Calculated properties

Within r2SCAN, Li$_7$Si$_2$ in P-3m1 is found to have a mean atomic volume of 15 Å3/atom.

Pd$_3$YS$_4$ in Pm-3n (spin-orbit: if heavy) was studied in r2SCAN, where its electron-phonon-coupling-weighted log-average phonon energy equals 13.4 meV, its clean-limit London penetration depth (r2SCAN, with any spin-orbit correction) equals 97 nm, its ξ$_0$ (clean limit, r2SCAN + any SOC correction) equals 129 nm, its r2SCAN pairing gap variation over the Fermi surface, with spin-orbit correction if any equals 38 % and its λ$_{ep}$⟨(ħω)²⟩ in r²SCAN, including any correction for spin–orbit coupling equals 234 meV².

Within HSE06, Li$_2$Ge$_2$O$_5$ (lithium digermanate) in Imm2 is found to have a calculated band gap of 4.6 eV.

ordered BeTe$_{0.8}$S$_{0.2}$ in Cc was studied in a thermal average over PBEsol's bands (fitted to HSE06's, with spin-orbit coupling), where its HSE06 hole conductivity mass m*$_{cond}$ equals 0.518 mₑ.

Within r2SCAN+rVV10, the (10-12) surface of Cd$_3$Mg$_5$Cu$_2$I$_{18}$ in P321 (remark: perhaps lowered by a distortion) is found to have a surface energy of 0.2 J m-2.

Within r2SCAN+U+rVV10, VF$_4$ (vanadium tetrafluoride) in P2$_1$/c is found to have a mean atomic volume of 12 Å3/atom. In experiments on it, the volume is 12.83 Å³/atom (diffraction).

Sn$_6$Co$_4$Te$_3$S$_3$ in R3 was studied in r2SCAN, where its bulk elastic modulus equals 87 GPa.

Al$_3$Sr$_2$O$_6$Te in I4/mmm (temperature: 300) was studied in Boltzmann equation in PET-MAD, on a structure that the potential relaxed and DFT didn't, where its mean phonon thermal conductivity κ$_{ph}$ at room temperature from the Peierls-Boltzmann equation with a learned interatomic potential equals 2.36 W/m·K, its lattice contribution to the thermal conductivity at room temperature, maximum over all directions (Boltzmann transport, machine-learnt potential) equals 2.48 W/m·K, its smallest eigenvalue of κ$_{lat}$ (ML potential, phonon BTE, T = 300 K) equals 2.30 W/m·K, its ratio of maximum to minimum directional lattice thermal conductivity at room temperature from the Boltzmann transport equation with a machine learning interatomic potential equals 1.08, its average isotopically pure lattice thermal conductivity at room temperature (BTE, machine-learning potential) equals 2.37 W/m·K and its average fractional linewidth Γ/ω at room temperature from the phonon BTE with an ML potential equals 3.85 %.

Within r2SCAN+U, Cu2MgTiO4 in C2/m is found to have a high-frequency dielectric constant ε$_∞$ of 5.74, a lowest Γ-point optical vibrational wavenumber of 81 cm⁻¹, an ω$_{max}$(Γ) with LO–TO splitting of 768 cm⁻¹, a lowest polar transverse optical phonon frequency ω$_{TO}$ of 106 cm⁻¹ and a birefringence Δn at zero frequency of 3.65.

Sc$_2$GeSe$_4$ in R-3m was studied in r2SCAN+rVV10, where its net spin moment equals 0.0 Bohr magnetons per atom.

Within r2SCAN, Zn$_2$Cu$_4$Sr in Pnma is found to have a mean atomic volume of 16 Å3/atom.

Within r2SCAN, MnGeN$_2$ (manganese germanium nitride) in I-42d is found to have a net spin moment of 0.0 Bohr magnetons per atom.